Computed values

At the r2SCAN level, HgCsSb (R3m, #160) shows a theoretical bandgap energy of 0.00 eV. At the GFN1-xTB (tight binding) level, 2H-niobium disulphide (+2.4% biaxial strain in the (0001) plane, other dimensions held) (remark: doubtful: it relaxed to a cell whose proportions differ from the given one's by over 8%) shows a density of electronic states g(E) within roughly 0.2 eV on either side of the Fermi level of 1.532 states/eV per atom, a strain energy per atom of 9.501 meV per atom and an average in-plane stress (tensile positive) of 3.345 GPa. According to PET-OMat-S (machine-learned potential), HgAgCuSiTe4 (I-4, #82) has a volume of 30.5 Å3/atom. At the r²SCAN+rVV10 level, Al2RhNi (I-4m2, #119) shows a formation energy of -0.71 eV/atom. At the r2SCAN level, SrBa2O3 (Immm, #71) shows a CBM effective mass of 0.51 m_e. At the PBEsol level, HfZnN2 (I-42d, #122) (remark: without LO-TO splitting) shows a highest phonon wavenumber at q = 0 (without LO–TO splitting) of 739 cm^-1. At the r²SCAN+D3(BJ)-ATM level, magnesium metaphosphate (P-31m, #162) shows an ε(0) of 8.7. At the r2SCAN level, Sn3SiGe4 (Pmm2) (at 3 GPa) shows an a-axis length of 4.141 Å, a unit cell dimension b of 4.176 Å, a unit-cell parameter c of 11.86 Å, a ρ of 5.462 g/cm³, an average nearest-neighbor distance ⟨d_NN⟩ of 2.517 Å and a shortest Si nearest-neighbour distance of 2.441 Å. According to DD-r²SCANH+SOC, GaBiF6 (R-3, #148) has a theoretical bandgap energy of 8.00 eV. At the evGW0@r²SCAN level, SiSn (P63mc) shows a theoretical E_g (direct) of 1.018 eV. According to PET-OMAD-S (machine-learned potential), Zn5S3SeTe (Imm2, #44) has a formation energy of -0.68 eV/atom. At the HSE06 level, MoYN3 (P2_1/m, #11) shows a mean bond length at the Y site for 6-fold coordination of 2.363 Å. According to rVV10, SbOCl2Br (C2/m, #12) has a formation energy of -0.86 eV/atom. At the LDA level, Pt3Se4Te2 (P3m1) (at 0.5 GPa) shows a volume of 20.4 Å3/atom. According to r²SCAN+D3(BJ), Ga3PSb2 (P3m1, #156) (at 2 GPa) has a theoretical bandgap energy of 0.00 eV. According to r2SCAN, TaRh2Ni (P4/mmm) has a room-temperature resistivity of 20.4 μΩ·cm. At the EV93 level, Ga5Al3Sb8 (P3m1) shows a CBM effective mass of 0.07 m_e. At the r2SCAN level, Al4N3As (P3m1) (at 3 GPa) shows a density of electronic states g(E) within roughly 0.2 eV on either side of the Fermi level of 0.114 states/eV per atom. According to r²SCAN+SOC, Zr2Pd (C2/m) has a density of electronic states g(E) within roughly 0.4 eV on either side of the Fermi level of 0.667 states/eV per atom. When unstrained ZrN (Fm-3m) is measured, the volume is 11.99 Å³/atom (diffraction). According to r²SCAN+D3(BJ), rock-salt zirconium mononitride (Fm-3m, #225) (+1.5% biaxial strain in the (111) plane) has a volume of 12.1 Å3/atom. According to vdW-DF3-opt1, C3BrN (P2_1/m, #11) (remark: doubtful: it relaxed to a cell whose proportions differ from the given one's by over 8%; without LO-TO splitting) has a highest phonon wavenumber at q = 0 (without LO–TO splitting) of 2276 cm^-1. According to PET-OMat-S (machine-learned potential), HfTaAl2 (P4/mmm) has a Voigt–Reuss–Hill shear modulus of 65.27 GPa, a modulus of elasticity (Hill average) of 168.1 GPa, an elastic stiffness coefficient c11 of 167.5 GPa, an elastic stiffness coefficient c12 of 125.1 GPa, an elastic stiffness coefficient c13 of 100.8 GPa and an elastic stiffness coefficient c33 of 201.1 GPa. In the lab, YScO3 (phase not stated) shows a band gap of 5.8 eV (film, co-sputtered on Ge). At the optB88-vdW level, yttrium scandate (Imma, #74) shows a theoretical bandgap energy of 3.65 eV. At the HSE06 level, Al3NiTi2 (R-3m, #166) shows a lowest zone-center optical phonon frequency (negative if imaginary) of 117.4 cm^-1.